DFT results

At the HSE12s level, the (10-10) surface of Ti2Al [P63/mmc] (11.7 Å film) shows an E_vac − EF of 4.00 eV.
At the HSE12s level, the Mg-Fe-Cu-In compound Mg2FeCu7In2 [No. 6] (distant dopant pair) (remark: doubtful: it includes the strain energy of another functional's geometry) shows a pair association energy (negative favors association) of -0.029 eV.
According to r2SCAN+D3(BJ), silicon at the tin position (site 1 of 2) in Y-Ru-Sn compound YRu4Sn6 [No. 121] (1-in-18 replacement) has an average DOS within approximately ±0.4 eV of the Fermi level of 0.521 states/eV per atom.
At the HSE06 level, the magnesium sulfate(100) surface [No. 82] (10.4 Å thin film) shows a surface energy per unit area of 0.48 J m⁻².
According to PBEsol, silver at the nickel position (site 1 of 2) in Co-Pd-Ni compound Co3Pd5Ni2 [No. 156] (doped with 16.7% silver) has a lattice parameter a of 2.659 Å, a lattice parameter c of 21.13 Å, a mean dopant-site bond length (CN = 12) of 2.657 Å and a ΔV/V (per-atom volumes) of 1.524 %.
According to HSE06+D3(BJ), germanium disulfide [No. 137] has a calculated widest band gap in the vicinity of the Fermi level of 2.372 eV and a calculated ε(lowest unoccupied) − ε(highest occupied) of 2.372 eV. Experiment gives GeS2 (amorphous) an optical gap of 3.2 eV (298 K, approximate).
At the vdW-DF2 level, the Ag-In compound Ag2In [No. 141] shows a calculated VBM–CBM gap of 0.00 eV.
At the r2SCAN+SOC level, a neutral Ag vacancy (12-fold site) in Sc3Ag4Ge2 [P31m] (27-atom cell) shows an average DOS within approximately ±0.4 eV of the Fermi level of 0.496 states/eV per atom.
According to HSE06, the (100) facet of Ag-Al compound Ag8Al3 [No. 12] (8.8 Å thin film) has a calculated VBM–CBM gap of 0.00 eV.
At the HSE06 level, the Co-Pt-Pd-Ni compound CoPtPdNi [No. 119] (remark: doubtful: it includes the strain energy of another functional's geometry) shows an E_form of -0.32 eV/atom.
According to HSE06, cubic barium stannate has a K0 of 160 GPa. Experimentally, it has a bulk modulus of 178 GPa (cubic perovskite, powder, high-pressure x-ray diffraction).
At the PBEsol level, chlorine at the tellurium position (next to 1 Pt and 2 V) in a sheet of platinum vanadium telluride (PtV2Te6) (1-in-18 replacement) shows an E_vac − EF of 4.85 eV.